Q: What does HSE give for perovskite KZnF3 (Pm-3m)?
A: The calculated band gap is 6.3 eV.

Q: What does HSE give for NaBe4As3 (R-3m)?
A: The calculated band gap is 1.2 eV.

Task: estimate the GW (G0W0@PBE) result for Na2MgHgF6 (R3) (-0.5% uniaxial strain along [1-100]).
Answer: calculated band gap 6.0 eV

Task: estimate the GGA-PBEsol result for CaMgSe2 (P4/mmm) (-1.5% biaxial strain in the (100) plane).
Answer: calculated band gap 1.3 eV

Task: estimate the DD-PBE0 result for CsRb3TeHI (Imm2, #44) (+3% shear strain between [100] and [010]).
Answer: calculated band gap 3.9 eV

Task: estimate the optB88-vdW result for ordered Sn0.5Ge0.5O2 (I4_1md, #109).
Answer: calculated band gap 0.6 eV

Task: estimate the GGA-PBEsol result for RbLi2As (Fm-3m, #225).
Answer: calculated band gap 1.4 eV

Q: What does HSE give for Cs2TiBr5I (I4mm, #107)?
A: The calculated band gap is 2.3 eV.

Q: What does MS-PBEl give for PdCuSbO (P4/nmm, #129) (on the lattice of PdCuAsO)?
A: The calculated band gap is 0.0 eV.

Task: estimate the HSE result for Ca2AgInS4 (Cm, #8).
Answer: calculated band gap 1.5 eV

Q: What does HSE give for TaCo2Al (Fm-3m) (-2.25% uniaxial strain along [110], other dimensions held)?
A: The calculated band gap is 0.0 eV.

Task: estimate the LC-ωPBE result for AgInGeTe4 (I-4, #82).
Answer: calculated band gap 5.3 eV

Measurements on unstrained ZrN (NaCl type, Fm-3m) find a band gap of 0 eV (a metal, no gap).
Q: What does GGA-PBEsol give for rock-salt ZrN (Fm-3m) (-2.4% biaxial strain in the (111) plane)?
A: The calculated band gap is 0.0 eV.

Task: estimate the HSE result for VTiSiC3 (P3m1, #156) (at 1.5 GPa).
Answer: calculated band gap 0.0 eV

Task: estimate the HSE result for Ba3Mg3AsP2H3 (R3).
Answer: calculated band gap 2.6 eV

Experiment gives unstrained InTe (tetragonal TlSe-type, I4/mcm) a band gap of 0.4 eV (77 K, scanning tunnelling spectroscopy).
Q: What does N12 give for rock salt indium monotelluride (-1% uniaxial strain along [111])?
A: The calculated band gap is 0.0 eV.